First-principles data

r2SCAN meta-GGA run on h-RuZrAs finished: volume per atom = 16 Å^3/atom
r2SCAN meta-GGA run on Na2ThF6 (P321) finished: volume per atom = 13 Å^3/atom
r2SCAN meta-GGA run on InCdLa (P63mc, #186) finished: volume per atom = 28 Å^3/atom
r²SCAN+rVV10 run on CeLiON (P4/nmm, #129), ISPIN = 1 finished: volume per atom = 12 Å^3/atom
DFT (PBEsol) run on Lu2InC (P63/mmc) finished: volume per atom = 20 Å^3/atom
HSE06 hybrid DFT run on Cs2O (R-3m, #166) finished: volume per atom = 37 Å^3/atom; vs measured: volume = 33.10 Å³/atom (diffraction)
r²SCAN+rVV10 run on SnTiO4 (I-4m2, #119) finished: volume per atom = 13 Å^3/atom
DFT (PBEsol) run on Al2MgGe2 (P-3m1, #164) finished: volume per atom = 20 Å^3/atom